Compound & Space group & System & Functional & Remark & Result & experiment \\
\hline
CsCl-type PdIn & - & uniaxial [111] strain of +1.5% & LDA+SOC & - & volume 16.7 Å³/atom & - \\
Ti$_{2}$MoSb & P4/mmm, tetragonal & - & DFT (PBEsol) & - & elastic Debye temperature 384.8 K & - \\
Ag$_{2}$HfBr$_{5}$Cl & Cm, monoclinic & - & r2SCAN+D3(BJ) & - & formation energy -1.29 eV/atom & - \\
Mg$_{3}$Zr$_{2}$TiN$_{6}$ & C2/m, monoclinic & - & BLYP & - & hole mass (harmonic mean over directions) 0.483 m_e; energy of mixing from MgTiN2 and MgZrN2 in the R-3m structure 18.92 meV/atom & - \\
CaIrRhO$_{6}$ & P312, trigonal & - & DFT (PBEsol) & - & volume 12.5 Å³/atom & - \\
BiCuO$_{2}$ & P6$_{3}$/mmc, hexagonal & - & DFT (PBEsol) & - & density 7.399 g/cm³; mean distance to the nearest neighbour 1.948 Å; lattice constant a 3.707 Å; lattice constant c 11.49 Å; mean distance from the Bi site to its 6 nearest neighbours 2.394 Å & - \\
MgZrN2 & R-3m & -1% biaxial strain in the (0001) plane & DFT (PBEsol) & - & lowest optical phonon at the zone centre (negative if imaginary) 173.1 cm⁻¹; mean lattice thermal conductivity at 300 K 20.39 W/(m K); lattice thermal conductivity across the c axis at 300 K 23.82 W/(m K); lattice thermal conductivity along the c axis at 300 K 13.54 W/(m K); mean lattice thermal conductivity at 300 K with a single isotope of each element 21.36 W/(m K) & - \\
BaMgPt$_{2}$Al & I-4m2, tetragonal & - & r2SCAN meta-GGA & - & lattice constant a 4.317 Å; lattice constant c 11.67 Å; density 8.838 g/cm³; mean distance to the nearest neighbour 2.765 Å & - \\
TaZn$_{7}$ & Fm-3m, cubic & - & HSE06 hybrid DFT & - & calculated band gap 0.00 eV & - \\
SrCaZr$_{2}$O$_{6}$ & Imm2, orthorhombic & at the lattice parameters of SrCaTi$_{2}$O$_{6}$ & MACE-MPA-0 (machine-learned potential) & without LO-TO splitting & highest zone-center phonon frequency 920 cm-1 & - \\
ordered Mg$_{0.5}$Zn$_{0.5}$O & Cm, monoclinic & - & DFT (PBEsol) & - & formation energy -2.05 eV/atom & - \\
Mo$_{3}$Rh$_{5}$ & Amm2, orthorhombic & - & N12 & doubtful: the average over energy may be far from the value at the Fermi level itself, and can even change the other way & density of states within about 0.2 eV of the Fermi level 0.873 states/eV per atom & - \\
L10 FePt & P4/mmm, tetragonal & uniaxial [100] strain of +1% & HSE06 hybrid DFT & - & net magnetic moment 1.84 μB/atom & unstrained FePt (P4/mmm): net moment = 1.7 μB/atom \\
Na$_{2}$LaScSeS$_{3}$ & Pm, monoclinic & (010) plane strained biaxially by +1% & DFT (PBEsol) & without LO-TO splitting & highest zone-center phonon frequency 271 cm-1 & - \\
TaAu$_{2}$Cu & P4mm, tetragonal & - & EAM (force field) & - & volume 15.8 Å³/atom & - \\
YRhTe & F-43m, cubic & - & PBEsol+DMFT & - & calculated band gap 0.33 eV & - \\
Ir$_{5}$Si & Cmmm, orthorhombic & - & PET-OMat-S (machine-learned potential) & - & formation energy -0.07 eV/atom & - \\
LaVO4 & P4/nbm & at 3 GPa & WC & - & volume 12.9 Å³/atom & LaVO4 (P21/c) at ambient pressure: volume = 13.91 Å³/atom (diffraction) \\
K2Na2HgAs2 & R-3m & - & DFT (PBEsol) & - & volume 32.9 Å³/atom & - \\
Ti$_{2}$N$_{2}$S & P-3m1, trigonal & - & PET-OMAD-S (machine-learned potential) & - & elastic constant C44 105.8 GPa; Poisson's ratio (Hill average) 0.285; longitudinal speed of sound in a polycrystal 8.216 km/s; transverse speed of sound in a polycrystal 4.506 km/s; elastic Debye temperature 656.8 K & - \\
HfO$_{2}$ & P4$_{2}$/nmc, tetragonal & - & HSE06 hybrid DFT & - & calculated band gap 6.38 eV & HfO2 (monoclinic, P21/c): band gap = 5.7 eV \\
TaCo$_{5}$ & Cmmm, orthorhombic & - & rVV10 & - & calculated band gap 0.00 eV & - \\
LiZrRuSb & F-43m, cubic & - & r2SCAN meta-GGA & - & calculated smallest direct gap 2.118 eV & - \\
YSbO4 & I41/a & - & r2SCAN+D3(BJ) & doubtful & hole mass (harmonic mean over directions) 4.271 m_e & - \\